Calculated properties

formula & space group & case & measured & method & atomic volume [Å³/atom] \\
\hline
wurtzite gallium antimonide & - & - & - & PBEsol & 28.5 \\
InSb (indium antimonide) & - & - & volume 33.98 Å³/atom (diffraction) & PET-OMat-S (machine-learned potential) & 36.5 \\
ordered Ta$_{0.5}$Nb$_{0.5}$C & P321 & - & - & PBEsol & 11.9 \\
Ba2ZrPbO6 & P4/mmm & 1 + 1 superlattice & - & PBE & 15.7 \\
CdHg$_2$S$_4$Zn & Pm & 3 + 3 superlattice & - & PBEsol & 23.6 \\
2H-copper gallium oxide & P6$_3$/mmc & - & CuGaO2 (R-3m): volume 11.32 Å³/atom (diffraction) & LDA+U & 10.8 \\
AgNbO$_3$ (silver niobate) & R$\bar{3}$c & - & AgNbO3 (Pbcm): volume 12.15 Å³/atom (292 K, diffraction) & r²SCAN & 12.1 \\
Ge$_4$S$_2$SeTe & Pm & 3 + 3 superlattice & - & PBEsol & 21.6 \\